Calculated properties

crystal, symmetry, theory, V/N [Å³/atom], observed
Pd3Zn2O8, C2/m, r2SCAN+U, 11.2, -
ErCsTe2, R-3m, r2SCAN+rVV10, 38.2, -
SiSe, P21/c, r2SCAN+rVV10, 24.5, -
RhSbSe, P213, r2SCAN+rVV10, 19.9, -
Bi4Cd3Ba2, Cmce, r²SCAN, 32.3, -
Ba2GeTe4, P21/m, HSE06, 38.8, -
Sr6N3ClF2, P-3m1, r²SCAN, 20.2, -
orthorhombic GeSe, -, r2SCAN+rVV10, 23.6, volume 22.57 Å³/atom (diffraction)
V3GeN, Cmcm, PBEsol, 11.5, -
Zr3Pb4TeO13, R3m, r2SCAN+rVV10, 14.6, -
Ba2YCu3O7, Pmmm, r2SCAN+rVV10, 13.1, volume 13.24 Å³/atom (diffraction)
BiZrMg, P4/nmm, r²SCAN, 23.9, -
ordered Mg0.5Cd0.25Zn0.25S, I-42m, r2SCAN+rVV10, 22.2, -
Ni5Ho2B4, C2/m, r²SCAN, 11.6, -
TiSi2O6, C2/c, r²SCAN, 11.6, -
Co2Fe3, R-3m, r²SCAN, 11.4, -